DFT results

compound	space group	case	method	remark	V/N [A^3/atom]	experimental value
FeS	Fm-3m	-	PBE	not the ground state; doubtful	14.9	FeS (P-62c): volume 15.10 Å³/atom (diffraction)
CuAgCr2Ti2S8	Imm2	+2% uniaxial strain along [100]	CHGNet 0.3.0 (machine-learned potential)	-	18.6	-